{"compound": "Sb1 Sc3 Te1", "space_group": "P4/nmm, no. 129", "method": "r2SCAN", "B0 [GPa]": 70}
{"compound": "Zr3BeSi3", "space_group": "Cmcm", "method": "r2SCAN", "average vacancy-set energy [eV]": 2.37}
{"compound": "Hf1 N2 Pb1", "space_group": "P-3m1, no. 164", "method": "vdW-DF3-opt2", "net magnetic moment μ [μB/atom]": 0.0}
{"compound": "H1 S18 Ti9", "space_group": "P3m1, no. 156", "method": "r2SCAN", "V/N [Å^3/atom]": 20}
{"compound": "Ba4 Co1 O12 Ta3", "space_group": "Im-3m, no. 229", "method": "r2SCAN", "heat of formation [eV/atom]": -3.1}
{"compound": "O6 Ti2 Zr1 (1 1 0)", "space_group": "P1, no. 1", "method": "r2SCAN", "surface energy [J/m²]": 1.3}
{"compound": "C1 La1 O4 Rb1 (0001)", "space_group": "P-6m2, no. 187", "method": "PBEsol", "surface energy [J/m²]": 0.6}
{"compound": "ScSbSi2S6", "space_group": "R3", "method": "r²SCAN+rVV10", "calculated density [g/cm^3]": 3.10, "formation energy ΔEcp relative to the most competing phases [meV per atom]": 108, "atomization energy per atom [eV/atom]": 4.42}
{"compound": "Mg2 O12 Te3 Zn1", "space_group": "C2/m, no. 12", "method": "HSE06", "V/N [Å^3/atom]": 12}
{"compound": "NbWRe2", "space_group": "Fm-3m", "system": "(110) surface", "method": "r2SCAN", "surface energy [J/m²]": 3.0}
{"compound": "Hf21 Se6 Te8", "space_group": "Imm2, no. 44", "method": "r²SCAN+rVV10", "net magnetic moment μ [μB/atom]": 0.0}
{"compound": "Al6 B28 Mn7", "space_group": "P6/m, no. 175", "method": "r2SCAN", "net magnetic moment μ [μB/atom]": 0.0}
{"compound": "Al1 As4 Ga1 Si1 Zn1 (1 0 2)", "space_group": "P-42_1m, no. 113", "system": "slab: large", "method": "the study of adsorption in HSE06 (starting from r²SCAN's structures)", "HSE06 adsorption energy of H [eV]": -0.20}
{"compound": "As2 Ni1 O6", "space_group": "P-31m, no. 162", "method": "HSE06", "V/N [Å^3/atom]": 10}
{"compound": "ζ-V2O5", "space_group": "C2/m", "method": "HSE06", "computed Eg (direct) [eV]": 3.17, "experimental value": "V2O5 (Pmmn): smallest direct gap = 2.3 eV (powder, diffuse reflectance)"}
{"compound": "Fe1 H14 Si15", "space_group": "P1, no. 1", "method": "r2SCAN", "V/N [Å^3/atom]": 13}
{"compound": "Ag1 Pb3 Sc5", "space_group": "P6_3/mcm, no. 193", "method": "r2SCAN", "largest atomic magnetic moment [μB]": 0.46, "saturation magnetisation μ_0M_s [T]": 0.11, "abs(P(EF)) [%]": 78, "energy change from FM to the most stable non-FM ordering [meV per magnetic atom]": 18}
{"compound": "Br3 Cl4 Ga1 I6 Sn4", "space_group": "P-3, no. 147", "method": "HSE06+D3", "net magnetic moment μ [μB/atom]": 0.0}
{"compound": "ferroelectric lithium tantalate", "method": "an optimally tuned hybrid with spin-orbit coupling", "computed band gap [eV]": 5.9, "experimental value": "band gap = 4.71 eV (UV absorption edge)"}
{"compound": "Ba1 I1 Pb1", "space_group": "R-3m, no. 166", "method": "vdW-DF3-opt2", "E_exf [meV/Å^2]": 11.0, "ionisation energy of a free-standing layer [eV]": 4.70, "total magnetic moment per area of an isolated single layer [μB per nm²]": 0, "computed smallest direct bandgap minus fundamental bandgap of an isolated layer [eV]": 0.00, "computed band gap shift of the free-standing single layer relative to the bulk [eV]": 0.09}
{"compound": "NdAsO4", "space_group": "P21/c", "method": "PBE0", "remark": "4f levels left out", "computed Eg (direct) [eV]": 7.10}
{"compound": "FeCo2Si6", "space_group": "P-3m1", "method": "r2SCAN", "B0 [GPa]": 181}
{"compound": "ZrNbO4", "space_group": "C2/m", "system": "neutral O vacancy", "method": "r2SCAN", "remark": "unsure", "change in net spin moment caused by a single vacancy [μB]": 0.00}
{"compound": "Cu1 O8 Sc1 W2", "space_group": "C2/c, no. 15", "method": "r2SCAN", "heat of formation [eV/atom]": -2.4}